DFT results

Within DFT (r2SCAN), Ni1 Ru2 in P6̄2m is found to have an electron-phonon resistivity at 300 K of 25.8 μΩ-cm.

Within HISS, Bi1 Mn1 O6 Sb1 in P312 is found to have a highest Γ-point phonon frequency of the simulation cell of 694.5 cm-1 and a largest local magnetic moment (spin contribution) of 4.565 μ_B.

Within PET-OMAD-S (machine-learned potential), dolomite CaMgC₂O₆ (uniaxial [0001] strain of +0.5%) is found to have a volume per atom of 10.7 Å³ per atom. Experiment gives unstrained CaMgC2O6 (R-3) a volume of 10.67 Å³/atom (diffraction).

Sn3SiGe4 in Cm was studied in PET-OMat-S (machine-learned potential), where its volume per atom equals 28.1 Å³ per atom.

SrAg2GaAl in Imm2 (on the lattice of SrAg2GaSn) was studied in DFT (r2SCAN), where its D(E) averaged from about 0.2 eV below to about 0.2 eV above EF equals 0.420 states/eV per atom, its free-carrier plasma energy averaged over all directions equals 5.146 eV and its direction-averaged ρλ equals 15.65 10⁻¹⁶ Ω m².

Ge1 In2 Te4 in R3̄m was studied in DFT (LDA), where its C33 equals 36.74 GPa, its C44 equals 11.36 GPa and its Poisson's ratio (Hill) equals 0.319.

Within WC, As1 Ga1 In1 P1 in P3m1 (remark: doubtful: it includes the strain energy of another functional's geometry) is found to have a ΔHf of -0.24 eV per atom.

Within DFT-PBEsol, Ge1 O8 Zr3 in C2/m (remark: doubtful) is found to have a lattice thermal conductivity at room temperature, averaged over x, y and z of 5.703 W/(m K) and a mean phonon thermal conductivity κph at room temperature, excluding phonon-isotope scattering of 5.737 W/(m K).

Within DFT (r2SCAN), tetragonal SiS2 in I-42d (-4.5% uniaxial strain along [001], other dimensions held) is found to have a ⟨dNN⟩ of 2.126 Å, a minimum first-shell distance around S of 2.126 Å and a longest S–X distance (X = first-shell neighbor) of 2.126 Å.

Within DFT (r2SCAN), Cl1 H1 In1 in I4/mmm is found to have a min. optical phonon freq. at Γ (imag. as negative) of 26.11 cm-1, a direction-averaged optical dielectric constant of 3.658 and an isotropically averaged refractive index n(λ → ∞) of 1.913.

Within HISS, C4 Hf1 Nb3 in Cmmm is found to have a volume per atom of 11.3 Å³ per atom.

Within MACE-MPA-0 (machine-learned potential), F6 Os1 Pb1 in R3̄ is found to have a C44 of 13.45 GPa, a Poisson's ratio (Hill) of 0.197, a polycrystalline P-wave velocity of 1.947 km/s, a speed of sound (shear waves, polycrystal) of 1.196 km/s and a Debye temperature from elastic constants of 150.3 K.

ThCr2Si2-type SrCo2Si2 in I4/mmm (+1% biaxial strain in the (001) plane) was studied in hybrid DFT (HSE06), where its volume per atom equals 16.4 Å³ per atom.

Within B3LYP, zinc carbodiimide (ZnCN₂) in R3̄m (biaxially strained by -2.4% in the (112̄0) plane) is found to have a calculated minimum direct energy gap of 5.106 eV.

Ag1 Al2 Cu1 in I4/mmm was studied in DFT (r2SCAN), where its volume per atom equals 14.8 Å³ per atom.

Within hybrid DFT (HSE06), Ni1 O6 Zn5 in C2/m is found to have a minimum first-shell distance around O of 2.105 Å and a longest O–X distance (X = first-shell neighbor) of 2.155 Å.